Simulation summary

Within r2SCAN+rVV10, erbium-doped zinc blende GaN, 4.17 at.% on the cation sublattice (zero external stress, random alloy modelled by one Ga₄₆Er₂N₄₈ SQS) (remark: not checked against measurements) is found to have an a-axis length of 4.518 angstrom.

Within PBEsol, zinc- and silicon-codoped wurtzite GaN, with 8.33% and 8.33% of cation sites occupied, respectively (zero external stress, random alloy modelled by one Ga₄₀Zn₄Si₄N₄₈ SQS) (remark: not checked against measurements) is found to have an a-axis length of 3.168 angstrom and a lattice constant c of 5.168 angstrom.

In-substituted wurtzite GaN (8.33% cation-site substitution) ((0001) film, -3% epitaxial strain, one Ga₄₄In₄N₄₈ SQS supercell) was studied in LDA (remark: not checked against measurements), where its a-axis length equals 3.086 angstrom and its lattice constant c equals 5.266 angstrom.

layered hexagonal (held flat) AlN with Mg on 33.3% of the cation sites and V on 16.7% of the cation sites (stress-free, one quasi-random Al24Mg16V8N48 cell) was studied in r2SCAN+rVV10 (remark: not checked against measurements), where its a-axis length equals 3.392 angstrom and its lattice constant c equals 4.168 angstrom.

Within r2SCAN+rVV10, rutile TiO₂ with 2 Ti replaced by Ga and 2 by Sb in a supercell of 8 formula units (lowest arrangement found, stress-free, space group Cmmm, the ideal rutile cell's axes a ≤ b) (remark: not checked against measurements) is found to have a unit-cell dimension a of 4.603 angstrom, a unit cell parameter b of 4.603 angstrom, a lattice parameter c of 2.990 angstrom, a volume per formula unit of 31.67 Å3 and a largest absolute difference between a cell angle and 90° of 0.1 degrees.

Within LDA, the perovskite polymorph of KNbO₃ (Amm2 phase, (001) film biaxially strained by +1%, pseudocubic setting with a ≤ b) (remark: not checked against measurements) is found to have a unit-cell dimension a of 4.004 angstrom, a unit cell parameter b of 4.004 angstrom, a lattice parameter c of 3.927 angstrom, a volume per formula unit of 62.96 Å3 and a mean bridging-anion bond angle between neighbouring octahedra of 172.5 degrees.

Ba-doped polar orthorhombic HfO₂ (Pca2₁) with Ba on 3.12% of cation sites and charge-compensating vacancies on 1.56% of O sites ((111) film, -2% epitaxial strain, one Hf₃₁BaO₆₃ SQS supercell) was studied in LDA (remark: not checked against measurements), where its a-axis length equals 5.158 angstrom, its b-axis lattice parameter equals 4.942 angstrom and its lattice constant c equals 4.983 angstrom.

Within r2SCAN+rVV10, the 8-formula-unit SrHfO₃ perovskite supercell with 1 Ta substituted for Hf and 1 N for O (lowest-energy config. found, stress = 0, SG P1, pseudocubic a ≤ b ≤ c) (remark: not checked against measurements) is found to have a unit-cell dimension a of 4.056 angstrom, a unit cell parameter b of 4.061 angstrom, a lattice parameter c of 4.092 angstrom, a volume per formula unit of 67.41 Å3, a mean bridging-anion bond angle between neighbouring octahedra of 158.5 degrees and a largest absolute difference between a cell angle and 90° of 0.1 degrees.

the perovskite polymorph of LaLuO₃ (P21/m film in (001) orientation, strained -1% along both in-plane directions, a ≤ b in the pseudocubic basis) was studied in LDA (remark: not checked against measurements), where its unit-cell dimension a equals 4.063 angstrom, its unit cell parameter b equals 4.063 angstrom, its lattice parameter c equals 4.142 angstrom, its volume per formula unit equals 68.36 Å3, its mean bridging-anion bond angle between neighbouring octahedra equals 142.5 degrees and its largest absolute difference between a cell angle and 90° equals 1.7 degrees.

Zr-doped rutile TiO₂ (5 Zr replacing Ti in 8 formula units) (orthorhombic Imm2, single SQS, no external stress, in the ideal rutile basis with b ≥ a) was studied in r2SCAN+rVV10 (remark: not checked against measurements), where its unit-cell dimension a equals 4.771 angstrom, its unit cell parameter b equals 4.771 angstrom, its lattice parameter c equals 3.142 angstrom, its volume per formula unit equals 35.76 Å3 and its largest absolute difference between a cell angle and 90° equals 0.5 degrees.

Lu-substituted wurtzite GaN (16.7% cation-site substitution) ((0001) film, 0% epitaxial strain, one Ga₄₀Lu₈N₄₈ SQS supercell) was studied in r2SCAN+rVV10 (remark: not checked against measurements), where its a-axis length equals 3.265 angstrom and its lattice constant c equals 5.229 angstrom.

Within r2SCAN, polar orthorhombic (Pca21) ZrO2 with La on 3.12% of the cation sites and Ta on 3.12% of the cation sites (stress-free, one quasi-random Zr30LaTaO64 cell) (remark: not checked against measurements) is found to have an a-axis length of 5.300 angstrom, a b-axis lattice parameter of 5.089 angstrom and a lattice constant c of 5.114 angstrom.

tetragonal Hg₂Rh (P4/mmm) was studied in r2SCAN, where its unit cell dimension a equals 4.586 angstrom and its lattice parameter c equals 3.031 angstrom. In experiments on Hg2Rh (P4/mmm), a = 4.551, c = 2.998 Å (diffraction).

Within HSE06, Ti-doped wurtzite ZnO with Ti on 2.08% of cation sites and charge-compensating vacancies on 2.08% of cation sites (zero external stress, random alloy modelled by one Zn₄₆TiO₄₈ SQS) (remark: not checked against measurements) is found to have an a-axis length of 3.255 angstrom and a lattice constant c of 5.222 angstrom.

Within PBEsol, the Ba₂ZrO₄ member of the Ruddlesden-Popper homologous series (zero-stress P42/ncm geometry, axes as in the high-symmetry RP parent cell, a ≤ b) (remark: functionals give different space groups) is found to have a unit-cell dimension a of 4.175 angstrom, a unit cell parameter b of 4.175 angstrom, a lattice parameter c of 13.321 angstrom and a volume per formula unit of 116.10 Å3.

wurtzite ZnO with Na on 4.17% of the cation sites and Ga on 4.17% of the cation sites (stress-free, one quasi-random Zn44Na2Ga2O48 cell) was studied in PBEsol (remark: not checked against measurements), where its a-axis length equals 3.240 angstrom and its lattice constant c equals 5.223 angstrom.